RbCuBr2 [P42/m] / r²SCAN+rVV10 / formation enthalpy -1.13 eV per atom
LaNiAl$_4$ [Cmcm, #63] / phonons alone in r²SCAN, at 300 K / r2SCAN electron mean free path at 300 K 8.7 nm
KRh$_2$As$_2$ [I4/mmm, #139] / r²SCAN+rVV10 / theoretical density 6.26 g/cm^3 / decomposition energy (negative if stable) -116 meV atom⁻¹ / cohesive energy per atom 4.43 eV per atom / total DOS at the Fermi energy 0.29 per eV per atom
RbHI$_2$ [I4/mcm, #140] / r²SCAN+rVV10 / cell volume per atom 36.2 Å³/atom
GdCo3B2 [P6/mmm] / a learned potential, at 300 K with vibrations, on a structure that the potential relaxed and DFT didn't / mean atomic volume at T = 300 K from a machine-learned force field with lattice vibrations 11.02 Å³/atom; vs experiment: volume 11.15 Å³/atom (diffraction)
Cs2Ni3S4 [Fmmm], temperature: 600, bands: hse06, doping: 21 / Boltzmann transport at a constant relaxation time (r²SCAN's bands fitted to HSE06's, with spin-orbit coupling) / S (n-type, 10²¹ cm⁻³, 600 K, constant τ) -146 uV/K / electron conductivity effective mass at n = 10²¹ cm⁻³ and 600 K 1.55 m_e / complexity factor N$_v$*K* for n-type doping of 10²¹ carriers/cm³ at 600 K 2.6 / doping-optimized n-type power factor at 600 K for a 10 fs scattering time 40.1 μW/(cm K²) / n-type PF_max (best axis, 600 K, τ = 10 fs) 56.7 μW/(cm K²) / n-type PF_best/PF_worst at 600 K and the optimal doping for the best axis 5.3
Y2Mo3Pb4 [Immm] / r²SCAN, for the best-conducting or the mean polarisation (remark: above a zero of ε1 at 0.61 eV that is too damped to count) / lowest plasmon excitation energy (polarization-averaged or polarized along the best-conducting direction) 13.20 eV
Na$_2$LiAgTe$_2$ [Ibam, #72] / r²SCAN+rVV10 / cell volume per atom 28.8 Å³/atom
silver thioaluminate [P$\bar{4}$m2, #115] / r2SCAN / theoretical density 3.90 g/cm^3 / decomposition energy (negative if stable) 37 meV atom⁻¹ / cohesive energy per atom 3.97 eV per atom; vs experiment: AgAlS2 (chalcopyrite, I-42d): density 3.94 g/cm³
zirconyl sulphate [Cmc2$_1$, #36] / r²SCAN+D4 / theoretical density 3.00 g/cm^3 / decomposition energy (negative if stable) 19 meV atom⁻¹
BiGaSe$_3$ [Ama2, #40] / a learned potential, harmonic, on a structure that the potential relaxed and DFT didn't / minimum optical mode frequency at Γ from a machine-learning force field (MLFF, imaginary modes negative) 15 cm⁻¹ / highest Γ-point phonon frequency without LO-TO splitting (machine-learning potential) 281 cm⁻¹ / lowest phonon frequency at cell-doubling wavevectors from a machine-learning potential (negative if imaginary) -12 cm⁻¹ / wavenumber of the largest imaginary mode from a machine-learned force field (written as negative, 0 if absent) -12 cm⁻¹ / phonon ω$_{max}$ (MLIP) 295 cm⁻¹
BaCd$_2$I$_6$ [Pmmn, #59] / r²SCAN+rVV10 / theoretical density 4.85 g/cm^3 / cohesive energy per atom 2.61 eV per atom
KCl3 [Pnnm] / r2SCAN / magnetization M 0.00 μB/atom
magnesium germanium nitride [Pmc2$_1$, #26] / r²SCAN+rVV10 / magnetization M 0.00 μB/atom
NKN [Cm, #8] / r2SCAN / formation enthalpy -2.75 eV per atom
Mg2AlSbTe2 [Imm2] / r²SCAN+rVV10 / formation enthalpy -0.69 eV per atom